Computed values

crystal & space group & case & measured & method & remark & calculated E$_{g}$ [eV] \\
\hline
W2Mo & Fmmm & - & - & HISS & - & 0.0 \\
AlBNAs & R3m & -3% biaxial strain in the (11-20) plane, other dimensions held & - & WC & - & 0.0 \\
bismuth indium telluride BiIn$_{3}$Te$_{6}$ & R3m, #160 & - & - & HSE & - & 0.0 \\
Ag2NbAsO6 & P-1 & - & - & GGA-PBEsol & - & 1.6 \\
vanadium tin selenide VSn$_{2}$Se$_{6}$ & R$\bar{3}$, #148 & - & - & HSE06+D3(BJ) & not the ground state; doubtful & 0.0 \\
BaAl2Se2Te2 & Cccm & +2% uniaxial strain along [100], other dimensions held & - & DFT-LDA & - & 2.0 \\
Mg$_{2}$BrI$_{3}$ & Pm, #6 & - & - & HSE06+D3 & - & 4.5 \\
FeGe2 & I4/mcm & +2.4% biaxial strain in the (110) plane, other dimensions held & unstrained FeGe2 (I4/mcm): band gap 0 eV (metallic, no gap) & HSEsol & - & 0.0 \\
inverse Heusler Mn$_{2}$RuSn & F$\bar{4}$3m, #216 & in the Mn$_{2}$FeSn lattice & - & LDA (VWN) & - & 0.0 \\
MgZnCdHgSe$_{4}$ & I$\bar{4}$, #82 & - & - & evGW0@r²SCAN & - & 1.9 \\
intermetallic CaLa$_{2}$Zn & P4/mmm, #123 & - & - & HISS & - & 0.0 \\
calcium zinc germanide CaZn$_{2}$Ge$_{2}$ & Fmmm, #69 & - & - & optB88-vdW & - & 0.0 \\
intermetallic CaAg$_{3}$Ga$_{2}$ & Cmmm, #65 & +2% (001) biaxial strain & - & HSE & - & 0.0 \\
Fe3Co4Ge & P4/mmm & at 8 GPa & - & LDA (VWN) & - & 0.0 \\
TiPt2Se6 & P-3m1 & at 2 GPa & - & MS-B86bl & - & 0.0 \\
silver titanium fluoride Ag$_{3}$TiF$_{7}$ & R3m, #160 & +1% [11$\bar{2}$0] uniaxial strain & - & HSE & - & 3.4 \\